Calculated properties

crystal; space group; case; method; atomic volume [Å3/atom]; experiment
hexagonal ordered BCl1.5I1.5; P-6; at 0.5 GPa; rVV10; 31.7; -
α-Sn; -; -; DFT-PBEsol; 35.0; volume 34.19 Å³/atom (diffraction)
tetragonal Zn2GeS4; I-42m; -; DFT-r2SCAN; 21.2; -
tetragonal RuSn2; I4/mcm; under biaxial strain of +1.6% in the (100) plane; PET-OMat-S (machine-learned potential); 20.5; unstrained RuSn2 (I4/mcm): volume 19.37 Å³/atom (diffraction)
monoclinic Sc3AsS2Se4; Cm; +0.75% [010] uniaxial strain; r2SCAN+D3(BJ); 22.8; -
Ta2Ru; I4/mmm; -; DFT (LDA); 15.8; -
orthorhombic In2Ga3BSb6; Pmm2; -; PET-MAD-S 1.6 (machine-learned potential); 28.7; -
rhombohedral ordered GeS0.25Se0.25Te0.5; R-3m; -; B3LYP+SOC; 25.6; -
monoclinic ordered SrZn0.5Cd1.5GeSi; C2; -; DFT-PBEsol; 21.7; -
Cd8Se5Te3; P3m1; -; Stillinger-Weber (force field); 29.9; -
pyrite PdSe2; -; -; SevenNet-l3i5 (machine-learned potential); 20.5; PdSe2 (Pbca): volume 21.20 Å³/atom (diffraction)
tetragonal Ba2Zn2AsSbF2; P4mm; -1% [100] uniaxial strain; PET-MAD-S 1.6 (machine-learned potential); 22.7; -
RhCo2Al4; R-3m; -; AM05; 13.2; -
orthorhombic ZrWCoSi2; F222; -; DFT-r2SCAN; 15.2; -
orthorhombic Ga5AlP4Sb2; Pmm2; under biaxial strain of +1.5% in the (001) plane; DFT-r2SCAN; 23.3; -
cubic MnGa4; Im-3m; -; rMS-RPBEl; 17.3; -
MoRu; Pmma; -; DFT-PBEsol; 14.3; -
monoclinic Ta2Ag3Pd; Pm; -; DFT-PBEsol; 16.3; -
MgHgZnTe3; P2; -; AM05; 28.7; -
cubic RuCu2Al; F-43m; -; TM; 12.4; -
orthorhombic InGaAlBSb4; P222; -; DFT-PBEsol; 27.1; -
rhombohedral CdZn6S7; R3m; -; DFT-PBEsol; 19.9; -
trigonal InSnSb; P3m1; -; SevenNet-l3i5 (machine-learned potential); 30.9; -
monoclinic ordered Rb0.5K0.5AsF4; C2; -; PET-MAD-S 1.6 (machine-learned potential); 17.8; -